According to DFT (PBE), phenacite-type Ge3N4 (remark: doubtful) has a mh* (harmonic average over directions) of 6.065 m0.
At the r2SCAN+D3(BJ) level, monoclinic Sn2S3Se [Cm] (1.5 GPa) shows a lattice parameter a of 24.16 Å, a lattice parameter b of 3.681 Å, a c of 6.368 Å, a D_calc of 5.014 g cm⁻³, a mean nearest-neighbor separation of 2.583 Å and a shortest center-to-vertex distance in the Se coordination polyhedron of 2.672 Å.
At the PBE0@PBE level, β-K2Hg3Ge2S8 shows a calculated lowest direct bandgap of 3.723 eV.
According to DFT (PBEsol), monoclinic Si8C7Ge [Pm] (-0.75% uniaxial strain parallel to [010]) has a maximum first-shell bond length around germanium of 2.239 Å and a mean lateral strain ε_lat of 0.126 %.
At the SevenNet-l3i5 (machine-learned potential) level, monoclinic CoNiSi4 [C2/m] ((001) in-plane biaxial strain of -1.6%) shows an E_strain of 3.009 meV per atom and a mean in-plane stress σ∥ (positive = tensile) of -2.285 GPa.
In experiments on Pd (Fm-3m), the bulk modulus is 189 GPa (isothermal). At the DFT (PBE) level, Pd shows a B0 of 167 GPa.
At the r2SCAN meta-GGA level, Ga4P2AsSb [Amm2] (-3% uniaxial strain along [100]) shows a lattice parameter a of 3.891 Å, a lattice parameter b of 8.033 Å, a c of 11.51 Å, a D_calc of 4.963 g cm⁻³, a mean nearest-neighbor separation of 2.410 Å and a shortest center-to-vertex distance in the Sb coordination polyhedron of 2.539 Å.
At the LAK level, hexagonal NiSi [P63/mmc] shows an electronic density of states at the Fermi level N(EF) of 0.394 states/eV per atom and an average Fermi velocity of 8.153 10⁵ m/s.
At the SevenNet-l3i5 (machine-learned potential) level, hexagonal Cu3S2Se [P-6m2] shows an atomic volume of 18 Å^3/atom.
In the lab, PtAl (P213) at ambient pressure shows a melting point of 1827 K. At the r2SCAN meta-GGA level, FeSi-type PtAl (4 GPa) shows a Tm of 1827 K.
According to DFT-LDA, trigonal Ga2TeSe [P3m1] ((0001)-plane biaxial strain: +1.6%, cell clamped out of plane) has an E_strain of 4.196 meV per atom and a mean in-plane stress σ∥ (positive = tensile) of 1.666 GPa.
At the SevenNet-l3i5 (machine-learned potential) level, ZrGeSiO6 [P2] (remark: without LO-TO splitting) shows a highest-frequency Γ mode without LO–TO splitting of 1054 1/cm.
According to HSE06@PBE, hexagonal InB3N4 [P-6m2] has a calculated lowest direct bandgap of 1.478 eV.
According to DFT (PBEsol), ReWMo2O12 [I4mm] (+1.2% uniaxial strain along [001]) has a lattice parameter a of 7.500 Å, a c of 7.861 Å, a D_calc of 5.663 g cm⁻³, a mean nearest-neighbor separation of 1.817 Å, a shortest center-to-vertex distance in the O coordination polyhedron of 1.737 Å and a maximum first-shell bond length around oxygen of 1.910 Å.
At the DFT (PBE) level, trigonal AuIn2Sb2 [P-3m1] (2 GPa) (remark: doubtful: the cells may differ in a second way, such as a distortion that only some of them made, so their differences needn't come from the stated change) shows a density of states N(E) averaged over approximately EF ± 0.2 eV of 0.528 states/eV per atom.
Experimentally, unstrained Ag2O (Pn-3m) has a volume of 17.50 Å³/atom (diffraction). At the DFT (PBE) level, cuprite-type Ag2O (+1.6% uniaxial strain parallel to [110]) shows an atomic volume of 19 Å^3/atom.
At the DFT (PBEsol) level, Ge5Si3 [Cm] (+1.5% uniaxial strain along [100]) shows a lattice parameter a of 13.29 Å, a lattice parameter b of 3.947 Å, a c of 6.825 Å, a D_calc of 4.218 g cm⁻³, a mean nearest-neighbor separation of 2.406 Å and a shortest center-to-vertex distance in the Si coordination polyhedron of 2.378 Å.
According to r2SCAN meta-GGA, Cs2AgYF6 [Fm-3m] has a mh* (harmonic average over directions) of 2.642 m0.
According to DFT (PBEsol), hexagonal Ta5N6 [P63/mcm] ((10-10)-plane biaxial strain: +4.5%, cell clamped out of plane) has an E_strain of 91.37 meV per atom and a mean in-plane stress σ∥ (positive = tensile) of 27.21 GPa.
According to GW (G₀W₀@PBE), tetragonal K2HF [P4/mmm] ((110) in-plane biaxial strain of +3%) has a calculated energy band gap of 6.8 eV.
According to DFT (PBEsol), GaIn2PAs2 [P3m1] has a GH of 31.47 GPa, a Young's modulus (Voigt–Reuss–Hill average) of 80.79 GPa, a stiffness matrix element C11 of 109.0 GPa, a stiffness matrix element C12 of 41.37 GPa, a stiffness matrix element C13 of 34.56 GPa and a stiffness matrix element C33 of 121.2 GPa.
At the DFT (PBEsol) level, β-ZnP2O6 (+1% uniaxial strain parallel to [100]) shows a maximum first-shell bond length around oxygen of 1.616 Å and a mean lateral strain ε_lat of -0.209 %.
According to DFT (PBEsol), tetragonal HfGeO4 [P-421m] ((001) in-plane biaxial strain of -1.2%) has a lattice strain perpendicular to the (001) planes of 0.818 %.
When Si3N4 (Fd-3m) is measured, the formation enthalpy is -776 kJ/mol (powder, oxide melt drop solution calorimetry). At the LAK level, gamma-Si3N4 [Fd-3m] (remark: doubtful: it includes the strain energy of another functional's geometry) shows a heat of formation of -1.0 eV atom⁻¹.
According to rev-vdW-DF2, monoclinic CrTaTe4 [P2/m] has a mean distance between the chromium site and the 6 closest atoms of 2.715 Å.
According to DFT (PBEsol), MnCo4Ni3 [P-4m2] (+1% uniaxial strain along [001]) has a density of states N(E) averaged over approximately EF ± 0.2 eV of 0.979 states/eV per atom, a spin polarization near EF of -34.09 %, a largest local magnetic moment (spin contribution) of 3.041 μ_B, an E_strain of 0.509 meV per atom and a stress along the uniaxial loading direction (positive for tension) of 1.609 GPa.
According to DFT (PBE), tetragonal FePt2Ni [P4/mmm] has a magnetic moment of 1.1 Bohr magnetons per atom.
According to PET-OMat-S (machine-learned potential), monoclinic SnGe3O8 [P2] (+2% uniaxial strain parallel to [001]) has an atomic volume of 10 Å^3/atom.
At the MACE-MPA-0 (machine-learned potential) level, tetragonal Ti5CN4 [I4/m] shows a heat of formation of -1.6 eV atom⁻¹.
At the DFT (PBE) level, orthorhombic LiAuS [Fddd] ((100)-plane biaxial strain: +3%, cell clamped out of plane) shows a mean in-plane stress σ∥ (positive = tensile) of 2.300 GPa.
According to DFT (PBE), HfZrGe2O8 [Cmm2] has a heat of formation of -2.4 eV atom⁻¹.
According to DFT (PBEsol), CaCu5-type YCu5 [P6/mmm] (-0.5% biaxial strain in the (0001) plane) has an E_strain of 0.596 meV per atom and a mean in-plane stress σ∥ (positive = tensile) of -0.997 GPa.